Simulation summary

Task: estimate the DFT (LDA) result for ordered Cr2As0.5P0.5 (P4/mmm) (SL with (m, n) = (1, 1)) (remark: not the ground state).
Answer: magnetic moment 0.94 μB/atom

Task: estimate the WC result for SrMgCoGa2 (P4/mmm) (remark: doubtful).
Answer: magnetic moment 0.00 μB/atom

Q: What does optB88-vdW+U give for Al4GdIn2Y (P4/mmm) (SL with (m, n) = (1, 1))?
A: The magnetic moment is 0.89 μB/atom.

Experimentally, Co2FeGe (Fm-3m) has a saturation moment per atom of 1.427 μB (polycrystal, 1.8 K, VSM).
Q: What does TM give for L21 Co2FeGe?
A: The magnetic moment is 1.47 μB/atom.